crystal, space group, expt., theory, volume [Å3/atom]
cesium hexafluoroiodate(V) (CsIF6), R-3, -, vdW-DF-cx, 20
half-Heusler titanium nickel tin, -, volume = 17.44 Å³/atom (diffraction), r²SCAN+rVV10, 17
TaNbC2, I4_1/amd, -, r²SCAN, 11
Cs2BiCl4F, P4/mmm, -, r²SCAN+rVV10, 34
ScRhSb, F-43m, -, r²SCAN, 21
Ca2MnIrSi2, P4/nmm, -, r²SCAN, 20
LiSr2Cu3Se4, P2_1/m, -, r²SCAN+rVV10, 20
aluminum oxyhydroxide (AlO(OH)), Pmn2_1, volume = 7.05 Å³/atom (diffraction), r²SCAN, 7
LiReAl, P4/nmm, -, r²SCAN+rVV10, 15
CrTiO5, C2/c, -, r²SCAN+rVV10, 13
VCo2Zn, Fm-3m, -, r²SCAN, 12
NiRhIr2, P4mm, -, r²SCAN, 13
Ca3Mg4Si4, Immm, -, DFT-LDA, 21
Li2ZnSnO4, I-4, -, r²SCAN+rVV10, 12
marshite (copper(I) iodide), -, volume = 29.08 Å³/atom (diffraction), r²SCAN, 27
PbSiO4, I4_1/amd, -, r²SCAN, 12